Computed values

AgNa3I3Br [Pm-3m] was studied in PBEsol, where its ν_VRH equals 0.308, its isotropic aggregate V_P equals 2.925 km/s, its v_t (polycrystal) equals 1.540 km/s and its Debye temperature from elastic wave velocities equals 166.2 K.
MnFeInGa [Pmmm] was studied in PBEsol, where its ν_VRH equals 0.294, its isotropic aggregate V_P equals 4.934 km/s, its v_t (polycrystal) equals 2.666 km/s and its Debye temperature from elastic wave velocities equals 365.1 K.
Within PBEsol, NiMnBaSbAs [C2221] is found to have a ν_VRH of 0.321, an isotropic aggregate V_P of 3.613 km/s, a v_t (polycrystal) of 1.855 km/s and a Debye temperature from elastic wave velocities of 221.5 K.
Within HISS, NiMo3 [Pm-3n] is found to have a ν_VRH of 0.322, an isotropic aggregate V_P of 6.599 km/s, a v_t (polycrystal) of 3.380 km/s and a Debye temperature from elastic wave velocities of 467.9 K.
Within PBEsol, W5Ti3 [Im-3m] is found to have a ν_VRH of 0.372, an isotropic aggregate V_P of 4.758 km/s, a v_t (polycrystal) of 2.148 km/s and a Debye temperature from elastic wave velocities of 289.1 K.
AlLaF6 [Fm-3m] was studied in PBEsol, where its ν_VRH equals 0.334.
Cu2LaBaSb2 [P-3m1] was studied in PBEsol, where its ν_VRH equals 0.257, its isotropic aggregate V_P equals 4.052 km/s, its v_t (polycrystal) equals 2.317 km/s and its Debye temperature from elastic wave velocities equals 259.0 K.
BaSi2 [P4332] was studied in r2SCAN, where its ν_VRH equals 0.225, its isotropic aggregate V_P equals 5.095 km/s, its v_t (polycrystal) equals 3.035 km/s and its Debye temperature from elastic wave velocities equals 340.0 K. Experimentally, BaSi2 (Pnma) has a longitudinal speed of sound of 4.1 km/s (measured sound velocity) and a Debye temperature of 260 K.
Within PBEsol, V2W [Fd-3m] is found to have a ν_VRH of 0.325, an isotropic aggregate V_P of 5.810 km/s, a v_t (polycrystal) of 2.959 km/s and a Debye temperature from elastic wave velocities of 411.3 K.
Within PBEsol, AlBaF6 [Fm-3m] is found to have a ν_VRH of 0.365.
Within PBEsol, Y2PtZn [Amm2] is found to have a ν_VRH of 0.369, an isotropic aggregate V_P of 3.793 km/s, a v_t (polycrystal) of 1.728 km/s and a Debye temperature from elastic wave velocities of 207.2 K.
AlPtTiLi [F-43m] was studied in PBEsol, where its ν_VRH equals 0.247, its isotropic aggregate V_P equals 5.704 km/s, its v_t (polycrystal) equals 3.305 km/s and its Debye temperature from elastic wave velocities equals 452.6 K.
Within PBEsol, In2Cu2SO3 [Cm] is found to have a ν_VRH of 0.359, an isotropic aggregate V_P of 4.391 km/s, a v_t (polycrystal) of 2.060 km/s and a Debye temperature from elastic wave velocities of 283.3 K.
Within PBEsol, Cu3InC [Pm-3m] is found to have a ν_VRH of 0.362, an isotropic aggregate V_P of 4.920 km/s, a v_t (polycrystal) of 2.290 km/s and a Debye temperature from elastic wave velocities of 329.9 K.
Within HSEsol, InCuZr [F-43m] is found to have a ν_VRH of 0.263, an isotropic aggregate V_P of 5.113 km/s, a v_t (polycrystal) of 2.899 km/s and a Debye temperature from elastic wave velocities of 357.6 K.
Within PBEsol, AlTl2LiCl6 [Fm-3m] is found to have a ν_VRH of 0.276, an isotropic aggregate V_P of 3.314 km/s, a v_t (polycrystal) of 1.844 km/s and a Debye temperature from elastic wave velocities of 216.2 K.
Cu4LiRh [F-43m] was studied in HSE06, where its ν_VRH equals 0.302, its isotropic aggregate V_P equals 4.841 km/s, its v_t (polycrystal) equals 2.577 km/s and its Debye temperature from elastic wave velocities equals 365.8 K.
KRbSe [F-43m] was studied in PBEsol, where its ν_VRH equals 0.303, its isotropic aggregate V_P equals 3.033 km/s, its v_t (polycrystal) equals 1.613 km/s and its Debye temperature from elastic wave velocities equals 157.4 K.
Within HSE06, TaAgCu4 [F-43m] is found to have a ν_VRH of 0.296, an isotropic aggregate V_P of 4.811 km/s, a v_t (polycrystal) of 2.591 km/s and a Debye temperature from elastic wave velocities of 362.3 K.
Within PBEsol, ZrCuAg2 [I-4m2] is found to have a ν_VRH of 0.404.
NbZrBa2O6 [Fm-3m] was studied in PBEsol, where its ν_VRH equals 0.274, its isotropic aggregate V_P equals 6.736 km/s, its v_t (polycrystal) equals 3.756 km/s and its Debye temperature from elastic wave velocities equals 516.1 K.
PdNb3 [Pm-3n] was studied in BEEF-vdW, where its ν_VRH equals 0.330, its isotropic aggregate V_P equals 5.492 km/s, its v_t (polycrystal) equals 2.769 km/s and its Debye temperature from elastic wave velocities equals 355.4 K.
Within PET-OMAD-S (machine-learned potential), zinc-blende CdSe [F-43m] is found to have a ν_VRH of 0.369, an isotropic aggregate V_P of 3.539 km/s, a v_t (polycrystal) of 1.611 km/s and a Debye temperature from elastic wave velocities of 177.7 K. Experiment gives CdSe (P63mc) a Poisson's ratio of 0.37, a longitudinal speed of sound of 3.63 km/s, a transverse speed of sound of 1.54 km/s (single crystal, 300 K, piezoelectrically active shear mode) and a Debye temperature of 181 K.
MgTiF6 [Fm-3m] was studied in SOGGA, where its ν_VRH equals 0.284, its isotropic aggregate V_P equals 7.157 km/s, its v_t (polycrystal) equals 3.928 km/s and its Debye temperature from elastic wave velocities equals 538.1 K.